Calculated properties

Calculations on cubic Laves phase NpFe$_{2}$ with r2SCAN meta-GGA yield a maximum on-site magnetic moment of 3.91 Bohr magnetons, a saturation magnetization of 0.02 T and a modulus of the electron spin polarization P(E$_{F}$) of 84 %. As measured, it has an ordered moment of 1.35 μB (polycrystal, for Fe, neutron diffraction) and a saturation moment per atom of 0.867 μB (cubic Laves phase (MgCu2 type), magnetization).